Calculated properties

When MgCdTe2 in P3m1 is calculated with revTPSS, the calculated band gap is 1.6 eV.
When InNdCa2 in Fm-3m, no. 225 is calculated with GGA-PBE, the energy of formation is -0.1 eV/atom.
We ran LDA on Nb3HfC2N2 in P-6m2, no. 187 (using the TiNb3C2N2 cell parameters) and found that its density of states within about 0.2 eV of the Fermi level is 0.334 states/eV per atom.
When a sheet of SnGeSe4 (+2.4% biaxial strain in its plane) is calculated with GGA-PBEsol, the electron affinity is 5.6 eV.
When an ultrathin sheet of As2Te3 (uniaxial Δa/a0 = +1.5% at fixed transverse dimensions, with a the shortest lattice vector) is calculated with GGA-PBEsol, the electron affinity is 4.3 eV.
When MoWAsP in Pmm2, no. 25 (+1.5% uniaxial strain parallel to [010]) is calculated with GGA-PBE, the longest distance from W to its first shell of neighbours is 2.587 Å and the mean transverse strain is -0.592 %.
We ran GFN1-xTB (tight binding) on Ti3HfO8 in Cmmm, no. 65 ((100) biaxial strain, ε∥ = +3%, ε⊥ = 0) and found that its hole mass (harmonic mean over directions) is 0.908 m_e, its energy relative to the unstrained cell is 17.26 meV/atom and its mean in-plane stress, positive in tension is 8.780 GPa.
We ran GGA-PBEsol on Ga2InSb2As in P3m1, no. 156 ((11-20) biaxial strain, ε∥ = +1%, ε⊥ = 0) and found that its density of states within about 0.2 eV of the Fermi level is 0.088 states/eV per atom, its energy relative to the unstrained cell is 1.977 meV/atom and its mean in-plane stress, positive in tension is 1.160 GPa.
When Mo2Ta3C5 in Immm, no. 71 ((100) biaxial strain, ε∥ = +2%, ε⊥ = 0) is calculated with MACE-MPA-0 (machine-learned potential), the energy relative to the unstrained cell is 21.67 meV/atom and the mean in-plane stress, positive in tension is 14.92 GPa.
When AlInOs2Sc4 in Pmmm, no. 47 is calculated with PET-OMat-S (machine-learned potential), the energy of formation is -0.5 eV/atom.
When GaBNSb in Pmn21, no. 31 is calculated with r²SCAN, the density of states within about 0.2 eV of the Fermi level is 0.075 states/eV per atom.
When M-type TaLuO4 in C2/c, no. 15 is calculated with r²SCAN, the volume is 12 Å³/atom. Experiment gives TaLuO4 (P2/c) a volume of 11.92 Å³/atom (diffraction).